Calculations on Sc2SiGe (Amm2) with HSE06 yield a density of states within about 0.2 eV of the Fermi level of 0.389 states/eV per atom, a mean Fermi velocity of 5.755 10⁵ m/s, a shear modulus (Hill average) of 72.29 GPa, a Young's modulus (Hill average) of 176.1 GPa, a Poisson's ratio (Hill average) of 0.218 and a longitudinal speed of sound in a polycrystal of 6.838 km/s.

With PET-OMat-S (machine-learned potential), we obtain for Mo₃Si₄ (I4/mmm, #139) a volume of 13.9 Å³ per atom.

Calculations on Al₂GaInO₆ (R3̄, #148) with r2SCAN yield a computed smallest direct gap of 4.212 eV.

With PBEsol, we obtain for Cu₂BeSiS₄ (I4̄2m, #121) an energy of formation of -0.64 eV per atom.

Calculations on Lu₂SiSe (P4/mmm, #123) with MS2 (remark: doubtful: it includes the strain energy of another functional's geometry) yield an energy of formation of -1.21 eV per atom.

Calculations on CuBaAs (P6̄m2, #187) with PET-OMAD-S (machine-learned potential) yield a volume of 24.3 Å³ per atom.

Calculations on ZnHgMg₂Te₄ (I4̄2m, #121) with PBEsol (remark: doubtful) yield a static permittivity of 11.7.

With PBEsol, we obtain for In₄ZnSb₄S (R3m, #160) a lowest optical phonon at the zone centre (negative if imaginary) of 20.54 cm⁻¹.

With HSE06, we obtain for InAu₂Y₃ (P4/mmm, #123) (-2% biaxial strain in the (100) plane) a volume of 23.8 Å³ per atom.

Calculations on CaAu2Sn2 (P21/m) with PET-OMat-S (machine-learned potential) yield a lowest optical phonon at the zone centre (negative if imaginary) of 21.18 cm⁻¹.

Calculations on ZnCdTe₂ (I4̄2d, #122) with LDA yield an energy of formation of -0.40 eV per atom.

With HSE06, we obtain for Au₃Pt₂Ba (Cmmm, #65) a volume of 21.0 Å³ per atom.

With PET-OMAD-S (machine-learned potential), we obtain for half-Heusler NiLuSb (F4̄3m, #216) a bulk modulus of 107 GPa.

Calculations on CdCa₂SO₆ (R3̄, #148) with PBEsol yield a volume of 11.1 Å³ per atom.

Calculations on Cu₂Mo (P4/mmm, #123) with PBEsol yield a volume of 16.7 Å³ per atom.

When unstrained Cu (Fm-3m) is measured, the volume is 11.81 Å³/atom (diffraction). With r2SCAN, we obtain for fcc Cu (+1% uniaxial strain along [110]) a volume of 11.5 Å³ per atom.